First-principles data

Compound	Symmetry	Method	Second-order elastic constant C33 [GPa]	Second-order elastic constant C44 [GPa]	Second-order elastic constant C66 [GPa]	measured
hcp Ho	-	r2SCAN meta-GGA	87.7	29.3	28.8	C33 = 79.6 GPa (295 K, measured values compiled by Hearmon), C44 = 25.92 GPa (α, hcp, single crystal, 300 K, adiabatic)
B1 LaS	-	B3LYP	176	23.7	23.7	-
α-Zr	P6₃/mmc	BLYP	148	22.3	36.9	C33 = 171.6 GPa (α, single crystal, 73 K), C44 = 32.07 GPa (α, hcp, single crystal, 292.85 K, adiabatic), C66 = 43.2 GPa (α, single crystal, 73 K)
B2 TiNi	Pm-3m	optB86b-vdW	186	48.1	48.1	C44 = 40 GPa (B2)
CsSCN	Pnma	PBE+D3	26.3	1.4	2.8	-
calcite CaCO₃	-	revPBE	77.5	28.4	41.1	C33 = 83.1 GPa (calcite, single crystal, 298 K), C44 = 32.1 GPa (calcite, single crystal, 348 K), C66 = 46 GPa (Brillouin scattering)
half-Heusler HfCoSb	F-43m	AM05	304	80.5	80.5	-
PdH	Fm-3m	LAK	168	62.6	62.6	-
filled skutterudite CeFe4P12	Im-3	RPBE	332	123	123	-
LaNiO2	P4/mmm	r²SCAN+rVV10	265	50.6	91.1	-
C14 TiCr₂	-	AM05	312	62.1	94.5	-
baryte (BaSO₄)	-	BEEF-vdW	87.0	7.3	17.7	-